DFT results

| Formula | Space group | Case | Functional | Remark | Top optical phonon [cm-1] | expt. |
|---|---|---|---|---|---|---|
| L12 FePd₃ | - | - | GGA-PBE | without LO-TO splitting | 208 | - |
| GeZrO₃ | Amm2 | on the lattice of GeSnO3 | PET-OMat-S (machine-learned potential) | without LO-TO splitting | 626 | - |
| Ba₂YNbO₆ (BYNO) | P4/mmm | - | MACE-MPA-0+D3(BJ) (machine-learned potential) | without LO-TO splitting | 766 | Ba2YNbO6 (Fm-3m): highest zone-centre phonon = 806 cm⁻¹ (powder, Raman) |
| YCd₃ | Fm3̄m | at 3 GPa | optB88-vdW | without LO-TO splitting | 159 | - |
| In₄Ga₄SSe₇ | P3m1 | - | PET-OMAD-S+D3(BJ) (machine-learned potential) | without LO-TO splitting | 296 | - |
| MgCu2-type ZrV₂ | - | +1.2% biaxial strain in the (001) plane | MACE-MPA-0 (machine-learned potential) | without LO-TO splitting | 143 | - |
| rutile tin dioxide | - | +0.75% uniaxial strain along [100] | GGA-PBE | without LO-TO splitting | 683 | unstrained SnO2 (rutile (cassiterite), P42/mnm): highest zone-centre phonon = 773 cm⁻¹ (Raman) |
| NbGa₃ | I4/mmm | - | GGA-PBE | without LO-TO splitting | 233 | - |
| Cd2SSe | P3m1 | +3% biaxial strain in the (11-20) plane | Stillinger-Weber (force field) | without LO-TO splitting | 352 | - |
| InScO₃ | P3m1 | - | MACE-MPA-0+D3(BJ) (machine-learned potential) | without LO-TO splitting | 623 | - |
| MgCdNi₄O₈ | F4̄3m | - | CHGNet 0.3.0 (machine-learned potential) | without LO-TO splitting | 624 | - |
| 1T-hafnium diselenide | - | +0.75% shear strain between [11-20] and [0001] | PET-MAD-S 1.6+D3(BJ) (machine-learned potential) | without LO-TO splitting | 229 | - |
| zinc-blende CdS | F-43m | +2% uniaxial strain along [111] | AM05 | without LO-TO splitting | 233 | CdS (F-43m): highest zone-centre phonon = 246 cm⁻¹ (film, 4.1 nm, 100 K, in situ resonant Raman) |
| PdPtCo₂O₄ | C2/m | - | PET-OMat-S (machine-learned potential) | without LO-TO splitting | 695 | - |
| Mg₂HfSiO₆ | R3 | - | r²SCAN+D3(BJ) | without LO-TO splitting | 734 | - |
| Tl₂MoO₆ | P3̄1m | on the lattice of In2MoO6 | GGA-PBEsol | without LO-TO splitting | 832 | - |
| antifluorite lithium sulfide | Fm3̄m | - | GGA-PBEsol | without LO-TO splitting | 388 | highest zone-centre phonon = 373 cm⁻¹ (powder, Raman spectroscopy) |
| Ga₂AlSb₃ | P3m1 | - | r2SCAN meta-GGA | without LO-TO splitting | 329 | - |
| HfC (hafnium carbide) | Fm3̄m | on the lattice of NbC | GGA-PBE | without LO-TO splitting | 526 | - |
| AgTaO3 | R-3c | - | GGA-PBEsol | without LO-TO splitting | 903 | - |
| Cd2TeS | P4/mmm | - | DFT-LDA | without LO-TO splitting | 175 | - |
| Bi₃SbS₆ | R3̄m | - | PBE+D3(BJ) | without LO-TO splitting | 270 | - |
| Pb₂InAsO₆ | P4/mmm | - | MACE-MPA-0 (machine-learned potential) | without LO-TO splitting | 720 | - |
| cubic Pb₂LuNbO₆ | - | - | MACE-MPA-0 (machine-learned potential) | without LO-TO splitting | 810 | - |
| Mg₅S₄Se | Cm | - | PET-OMat-S (machine-learned potential) | without LO-TO splitting | 359 | - |
| SrAg₂ZrSe₄ | Cmm2 | - | r2SCAN meta-GGA | doubtful: it relaxed to a cell whose proportions differ from the given one's by over 8%; without LO-TO splitting | 216 | - |
| TiMoSi₂ | P2₁/m | - | MACE-MPA-0 (machine-learned potential) | doubtful: it relaxed to a cell whose proportions differ from the given one's by over 8%; without LO-TO splitting | 402 | - |
| ZnIn₂HfO₆ | R3̄ | - | SevenNet-l3i5 (machine-learned potential) | without LO-TO splitting | 661 | - |
| SrMgTi₂O₆ | Fm3̄m | - | MACE-MPA-0 (machine-learned potential) | without LO-TO splitting | 858 | - |
| NaBiZr₂O₆ | P4/mmm | - | SevenNet-0+D3(BJ) (machine-learned potential) | without LO-TO splitting | 763 | - |
| Sb2Te3 | - | sheet, +1.6% uniaxial strain along a shortest lattice vector | DFT-LDA | without LO-TO splitting | 181 | - |
| L12 PaIr₃ | - | +2.4% biaxial strain in the (001) plane | PET-MAD-S 1.6 (machine-learned potential) | without LO-TO splitting | 155 | - |